At the HSE06@PBE level, MgCdSSe (P3m1) shows a theoretical minimum direct energy gap of 2.206 eV.
At the PBEsol level, La2NiO4 (I4/mmm) shows an enthalpy of formation of -2.72 eV/atom.
When unstrained CaB6 (cubic hexaboride, Pm-3m) is measured, the band gap is 1.15 eV (single crystal, ARPES combined with RIXS and x-ray absorption). At the PBE level, CaB6 (Pm-3m) (uniaxial [001] strain of -0.75%) shows a theoretical E_g of 0.00 eV.
At the rev-vdW-DF2 level, Ti4Se3Te5 (P3m1) shows an enthalpy of formation of -0.77 eV/atom.
According to MACE-MPA-0 (machine-learned potential), La4P2S3 (P-6m2) (remark: without LO-TO splitting) has a highest phonon wavenumber at q = 0 (without LO–TO splitting) of 328 cm^-1.
At the PBE level, InAlN2 (P3m1) (under +2.4% shear between [1-100] and [0001]) shows an average nearest-neighbor distance of 1.985 Å, a minimum distance from Al to its nearest neighbors of 1.880 Å and a longest Al bond length in the first coordination shell of 2.013 Å.
According to PBEsol, Mn3Co2IrGe6 (Cmmm) has a magnetic moment per atom of 0.44 μB/atom.
According to PBE0@PBE, a sheet of Sb2SeTe2 (uniaxial ε = +1.5% along the shortest lattice translation) (remark: doubtful) has an electron affinity (EA) of 3.89 eV.
According to PBE, SrPbGe2O6 (P4/mmm) (uniaxial [001] strain of +0.75%) has an electronic density of states near the Fermi level (within about 0.2 eV) of 0.011 states/eV per atom.
According to PBE, Pb3SnS2Se2 (Pmmm) (uniaxial [100] strain of -2%) has an a of 4.218 Å, a lattice parameter b of 6.076 Å, a c lattice constant of 8.710 Å, a density of 7.160 g/cc, an average nearest-neighbor distance of 3.016 Å and a minimum distance from Pb to its nearest neighbors of 3.024 Å.
According to PET-OMat-S (machine-learned potential), Ni4Al3In (Im-3m) has an enthalpy of formation of -0.45 eV/atom.
In experiments on GaN (P63mc), the C44 is 105 GPa (single crystal, 300 K), the Poisson's ratio is 0.255 (isotropic average of measured elastic constants), the microindentation hardness is 10.2 GPa (wurtzite), the longitudinal speed of sound is 8 km/s (wurtzite), the transverse speed of sound is 4.44 km/s (from the single-crystal elastic constants) and the Debye temperature is 592 K (calorimetric, T→0 limit from published cryogenic heat capacities). At the GFN1-xTB (tight binding) level, GaN shows an elastic stiffness coefficient c44 of 42.46 GPa, a Voigt-Reuss-Hill Poisson ratio ν_VRH of 0.269, an empirically predicted hardness H_V of 7.979 GPa, a longitudinal wave velocity of the polycrystalline aggregate of 5.582 km/s, a transverse sound velocity v_t of the polycrystalline aggregate of 3.139 km/s and a θ_D from the mean sound velocity of 442.7 K.
In the lab, SrB2SnO6 (R-3) shows a volume of 11.82 Å³/atom (diffraction). At the PW91 level, dolomite-type SrB2SnO6 (R-3) shows a cell volume per atom of 12.3 Å³/atom.
At the MACE-MPA-0 (machine-learned potential) level, Ga5NP4 (R3m) shows an elastic stiffness coefficient c44 of 37.20 GPa, a Voigt-Reuss-Hill Poisson ratio ν_VRH of 0.295, an empirically predicted hardness H_V of 5.894 GPa, a longitudinal wave velocity of the polycrystalline aggregate of 5.616 km/s, a transverse sound velocity v_t of the polycrystalline aggregate of 3.030 km/s and a θ_D from the mean sound velocity of 377.4 K.
According to PW91, ScGe2TaO6 (Fm-3m) (pressurized to 4 GPa) has a cell volume per atom of 12.7 Å³/atom.
According to vdW-DF-cx, Cd2TeSe (Cm) (uniaxial [010] strain of -1.5%) has a cell volume per atom of 31.0 Å³/atom.